DFT results

Crystal  Space group  Case  Theory  Atomic volume [Å³ per atom]  experiment
InAl4AsSb4  R3m, no. 160  -  r²SCAN  29.2  -
GaAl2BN4  I-42m, no. 121  -  PET-MAD-S 1.6 (machine-learned potential)  9.3  -
Zr2Se (zirconium selenide)  P-3m1, no. 164  -  mBEEF  21.8  Zr2Se (Pnnm): volume = 19.98 Å³/atom (diffraction)
Hf3ZrGe4Sb4  I4mm, no. 107  at 2 GPa  PBEsol  19.9  -
Cr3Si-type Ti3Pt  -  +1% biaxial strain in the (111) plane  PBEsol  15.6  unstrained Ti3Pt (Pm-3n): volume = 15.91 Å³/atom (diffraction)
L12 PtPd3  Pm-3m  -  PBEsol  14.6  -
VFeF6  R-3  -  HSE06  13.4  -
4H-germanium  -  -  GFN1-xTB (tight binding)  24.4  Ge (Fd-3m): volume = 22.64 Å³/atom (298 K, diffraction)
K4H3Br  Pmmm, no. 47  -  r²SCAN  27.3  -
Ag2Al2Se3S  C2  -  r²SCAN  23.7  -
Cr3Si  Pm-3n  -2.4% biaxial strain in the (110) plane  PBEsol  10.8  unstrained Cr3Si (Pm-3n): volume = 11.81 Å³/atom (diffraction)
La-Sc-Ru compound LaScRu  P4/nmm, no. 129  -  rSCAN  23.4  -